DFT results

FeO(OH)·H₂O (No. 8) was studied in r²SCAN+U+rVV10, where its largest local moment equals 3.83 μ_B, its net magnetization equals 0.00 T and its energy by which FM order is favored over the best competing order equals -173 meV per magnetic atom.
Within r²SCAN+D4, LiNb2Te4 (P-3m1) is found to have a ρ of 6.68 g/cc and a DOS(EF) of 0.552 per eV per atom.
Li₂CoSnO₄ (No. 13) was studied in r²SCAN+U, where its ρ equals 5.35 g/cc and its energy above the convex hull of competing phases equals 5 meV atom⁻¹.
Within DFT (r2SCAN), CsCl-type ReAl is found to have an elastic shear modulus of 65 GPa and a Young's modulus of 178 GPa.
Within DFT (r2SCAN), Ba₂MgB₆O₁₂ (No. 166) is found to have a calculated energy band gap of 5.91 eV. Measurements on Ba2MgB6O12 (R-3) find an optical gap of 6.97 eV (single crystal, UV transmission cut-off).
Within DFT (r2SCAN), KCuSe (No. 187) is found to have a magnetic moment of 0.00 μB per atom.
AgBiO3 (R-3) was studied in DFT (r2SCAN), where its elastic shear modulus equals 11 GPa and its Young's modulus equals 33 GPa.
Within DFT (r2SCAN), La₂YZr₂Si₄ (No. 14) is found to have a ρ of 5.38 g/cc, an energy of cohesion of 5.49 eV per atom and a DOS(EF) of 0.68 per eV per atom.
barium tetrafluoroborate (Ba(BF₄)₂) (No. 89) was studied in DFT (r2SCAN), where its ρ equals 3.12 g/cc, its energy above the convex hull of competing phases equals 75 meV atom⁻¹ and its energy of cohesion equals 5.38 eV per atom.
Within hybrid DFT (HSE06), ordered Cs₀.₅Li₀.₅MnAs (No. 99) is found to have an atomic volume of 26.6 Å³ per atom.
RbVMoCl₆ (No. 188) was studied in r²SCAN+U+rVV10 (remark: the magnetic order is undecided), where its magnetic moment equals 0.00 μB per atom.
Within DFT (r2SCAN), AuI₂ (No. 15) is found to have a formation energy of -0.07 eV per atom.